monoclinic niobium(IV) sulfide (NbS2) (C2/m, No. 12); r2SCAN+D3(BJ); theoretical density: 4.509 g cm⁻³; average nearest-neighbor distance: 2.472 Å; a-axis length: 5.841 Å; unit-cell parameter b: 3.368 Å; unit cell dimension c: 5.879 Å; lattice angle β of the conventional cell: 90.07 deg [lab value: NbS2 (phase not stated): density 4.6 g/cm³]
rhombohedral Sc2OS (R-3m, No. 166); DFT (PBEsol); theoretical density: 4.153 g cm⁻³; average nearest-neighbor distance: 2.328 Å; a-axis length: 3.354 Å; unit cell dimension c: 16.99 Å; average of the 6 shortest interatomic distances from the O site: 2.248 Å
double perovskite strontium aluminum tantalate, (110)-plane biaxial strain: +3%; r2SCAN meta-GGA; theoretical density: 6.463 g cm⁻³; average nearest-neighbor distance: 2.104 Å; minimum distance from O to its nearest neighbors: 1.927 Å; distance from oxygen to the furthest atom in its first coordination sphere: 2.013 Å; strain perpendicular to the (110) plane: -1.686 %
monoclinic YLaNa2Te4 (P2/m, No. 10); r2SCAN meta-GGA; theoretical density: 4.879 g cm⁻³; average nearest-neighbor distance: 3.168 Å; a-axis length: 7.856 Å; unit-cell parameter b: 4.533 Å; unit cell dimension c: 7.938 Å; lattice angle β of the conventional cell: 109.2 deg
monoclinic PbSn3Ge2Si2 (C2, No. 5); r2SCAN meta-GGA; theoretical density: 5.599 g cm⁻³; average nearest-neighbor distance: 2.552 Å; a-axis length: 8.619 Å; unit-cell parameter b: 12.16 Å; unit cell dimension c: 6.105 Å; lattice angle β of the conventional cell: 134.8 deg
SrCd2TeO6 (R-3); r2SCAN meta-GGA; theoretical density: 6.391 g cm⁻³; average nearest-neighbor distance: 2.041 Å; a-axis length: 5.811 Å; unit cell dimension c: 14.29 Å; average of the 6 shortest interatomic distances from the Cd site: 2.399 Å
rhombohedral In4Au2Cu (R-3m, No. 166); r2SCAN meta-GGA; theoretical density: 9.955 g cm⁻³; average nearest-neighbor distance: 2.689 Å; a-axis length: 4.376 Å; unit cell dimension c: 27.67 Å; average of the 8 shortest interatomic distances from the Cu site: 2.729 Å
tetragonal LiKS (P4/nmm, No. 129); DFT (PBEsol); theoretical density: 2.057 g cm⁻³; average nearest-neighbor distance: 2.727 Å; a-axis length: 4.271 Å; unit cell dimension c: 6.911 Å; average of the 14 shortest interatomic distances from the K site: 3.384 Å [lab value: a = 4.318, c = 6.962 Å (X-ray diffraction)]
SrAg2P (I-4m2); r2SCAN meta-GGA; theoretical density: 5.797 g cm⁻³; average nearest-neighbor distance: 2.659 Å; a-axis length: 4.467 Å; unit cell dimension c: 9.597 Å; average of the 2 shortest interatomic distances from the Ag site: 2.453 Å
HgCd3Se3Te (P3m1); r2SCAN meta-GGA; theoretical density: 6.140 g cm⁻³; average nearest-neighbor distance: 2.686 Å; a-axis length: 4.420 Å; unit cell dimension c: 14.42 Å; average of the 4 shortest interatomic distances from the Cd site: 2.691 Å
tetragonal KCs2OBr (P4/mmm, No. 123); HSE06 hybrid DFT; theoretical density: 3.705 g cm⁻³; average nearest-neighbor distance: 3.001 Å; a-axis length: 5.875 Å; unit cell dimension c: 5.205 Å; average of the 12 shortest interatomic distances from the Br site: 4.001 Å
WV3Si3Ge (Pm); DFT (PBEsol); theoretical density: 7.549 g cm⁻³; average nearest-neighbor distance: 2.508 Å; a-axis length: 4.715 Å; unit-cell parameter b: 2.996 Å; unit cell dimension c: 7.685 Å; lattice angle β of the conventional cell: 90.10 deg
orthorhombic Al2GaAs3 (C2221, No. 20); r2SCAN meta-GGA; theoretical density: 4.221 g cm⁻³; average nearest-neighbor distance: 2.456 Å; a-axis length: 5.674 Å; unit-cell parameter b: 17.03 Å; unit cell dimension c: 5.676 Å; average of the 4 shortest interatomic distances from the As site: 2.457 Å
hexagonal mercury monoxide; DFT (PBEsol); theoretical density: 10.91 g cm⁻³; average nearest-neighbor distance: 2.028 Å; a-axis length: 3.614 Å; unit cell dimension c: 8.743 Å; average of the 2 shortest interatomic distances from the O site: 2.028 Å [lab value: density 11.14 g/cm³ (trigonal), a = 3.577, c = 8.681 Å (diffraction)]
rhombohedral YPrO2 (R-3m, No. 166); DFT (PBEsol); theoretical density: 5.715 g cm⁻³; average nearest-neighbor distance: 2.215 Å; a-axis length: 3.701 Å; unit cell dimension c: 19.24 Å; average of the 6 shortest interatomic distances from the Pr site: 2.379 Å
hexagonal SnPdY (P-62m, No. 189); DFT (PBEsol); theoretical density: 8.234 g cm⁻³; average nearest-neighbor distance: 2.850 Å; a-axis length: 7.449 Å; unit cell dimension c: 3.954 Å; average of the 11 shortest interatomic distances from the Y site: 3.150 Å
tetragonal AuBaSi3 (I4mm, No. 107); r2SCAN meta-GGA; theoretical density: 6.740 g cm⁻³; average nearest-neighbor distance: 2.707 Å; a-axis length: 4.515 Å; unit cell dimension c: 10.12 Å; average of the 5 shortest interatomic distances from the Au site: 2.562 Å
tetragonal Pt2HfB2 (I4/mmm, No. 139); r2SCAN meta-GGA; theoretical density: 15.63 g cm⁻³; average nearest-neighbor distance: 2.161 Å; a-axis length: 3.723 Å; unit cell dimension c: 9.045 Å; average of the 4 shortest interatomic distances from the Pt site: 2.342 Å
orthorhombic AgLa (Cmcm, No. 63); DFT (PBEsol); theoretical density: 7.529 g cm⁻³; average nearest-neighbor distance: 3.055 Å; a-axis length: 3.932 Å; unit-cell parameter b: 11.44 Å; unit cell dimension c: 4.839 Å; average of the 7 shortest interatomic distances from the La site: 3.207 Å
tetragonal GaRhSr2N (P4/mmm, No. 123); r2SCAN meta-GGA; theoretical density: 5.412 g cm⁻³; average nearest-neighbor distance: 2.502 Å; a-axis length: 5.406 Å; unit cell dimension c: 3.799 Å; average of the 2 shortest interatomic distances from the Rh site: 1.899 Å
monoclinic vanadium(V) fluoride (VF5) (Cc, No. 9), external pressure of 1 GPa; r2SCAN+D3(BJ); theoretical density: 3.108 g cm⁻³; average nearest-neighbor distance: 1.720 Å; distance from fluorine to the furthest atom in its first coordination sphere: 1.734 Å
cubic ZnMnIn2F6 (Fm-3m, No. 225), (110)-plane biaxial strain: -2%; HSE06 hybrid DFT; theoretical density: 5.262 g cm⁻³; average nearest-neighbor distance: 2.226 Å; minimum distance from In to its nearest neighbors: 2.900 Å; distance from indium to the furthest atom in its first coordination sphere: 3.042 Å; strain perpendicular to the (110) plane: 2.179 %
tetragonal In5RuLu (P4/mmm, No. 123); r2SCAN meta-GGA; theoretical density: 9.013 g cm⁻³; average nearest-neighbor distance: 2.867 Å; a-axis length: 4.592 Å; unit cell dimension c: 7.427 Å; average of the 12 shortest interatomic distances from the Lu site: 3.217 Å
MgZnSi2As4 (Pc); HSE06 hybrid DFT; theoretical density: 4.088 g cm⁻³; average nearest-neighbor distance: 2.394 Å; a-axis length: 6.553 Å; unit-cell parameter b: 6.823 Å; unit cell dimension c: 10.41 Å; lattice angle β of the conventional cell: 128.9 deg
tetragonal ZnNb2 (I4/mcm, No. 140); r2SCAN meta-GGA; theoretical density: 8.315 g cm⁻³; average nearest-neighbor distance: 2.651 Å; a-axis length: 6.267 Å; unit cell dimension c: 5.109 Å; average of the 10 shortest interatomic distances from the Zn site: 2.670 Å
orthorhombic Ba3SSe2 (Immm, No. 71); DFT (PBEsol); theoretical density: 4.881 g cm⁻³; average nearest-neighbor distance: 3.219 Å; a-axis length: 4.583 Å; unit-cell parameter b: 6.493 Å; unit cell dimension c: 13.76 Å; average of the 6 shortest interatomic distances from the Ba site: 3.244 Å
triclinic SnInCuTe3Se (P1, No. 1); HSE06 hybrid DFT; theoretical density: 5.663 g cm⁻³; average nearest-neighbor distance: 2.582 Å; a-axis length: 6.046 Å; unit-cell parameter b: 6.052 Å; unit cell dimension c: 7.380 Å; average of the 4 shortest interatomic distances from the Cu site: 2.596 Å
tetragonal Al4CuNi2 (I4/mmm, No. 139); r2SCAN meta-GGA; theoretical density: 5.093 g cm⁻³; average nearest-neighbor distance: 2.482 Å; a-axis length: 5.756 Å; unit cell dimension c: 5.684 Å; average of the 12 shortest interatomic distances from the Al site: 2.674 Å
trigonal SnLi2N2 (P-3m1, No. 164); r2SCAN meta-GGA; theoretical density: 5.331 g cm⁻³; average nearest-neighbor distance: 2.094 Å; a-axis length: 3.259 Å; unit cell dimension c: 5.437 Å; average of the 6 shortest interatomic distances from the Sn site: 2.248 Å
rhombohedral Ir3Ca2As (R-3m, No. 166); r2SCAN meta-GGA; theoretical density: 11.46 g cm⁻³; average nearest-neighbor distance: 2.706 Å; a-axis length: 5.511 Å; unit cell dimension c: 12.09 Å; average of the 12 shortest interatomic distances from the Ir site: 2.890 Å
monoclinic dialuminum trisulfide (Al2S3) (C2/m, No. 12); r2SCAN+D3(BJ); theoretical density: 2.237 g cm⁻³; average nearest-neighbor distance: 2.216 Å; a-axis length: 13.34 Å; unit-cell parameter b: 3.679 Å; unit cell dimension c: 9.189 Å; lattice angle β of the conventional cell: 98.50 deg [lab value: Al2S3 (wurtzite, P63mc): density 2.55 g/cm³]
tetragonal Ga3Al3Ru2Mn4 (I4/mmm, No. 139); r2SCAN meta-GGA; theoretical density: 7.213 g cm⁻³; average nearest-neighbor distance: 2.584 Å; a-axis length: 4.349 Å; unit cell dimension c: 17.34 Å; avg. distance from Al to its 8 NNs: 2.612 Å; avg. distance from Ga to its 8 NNs: 2.611 Å